First-principles data

compound	case	method	D(E) averaged from about 0.2 eV below to about 0.2 eV above EF [states/eV per atom]	spin polarization near EF [%]	max. atomic spin moment ms [μB]	observed
cubic SRO	at 10 GPa	PBEsol	0.599	8.49	0.856	SrRuO3 (Pnma) at ambient pressure: ordered moment = 1.4 μB (for Ru, neutron powder diffraction)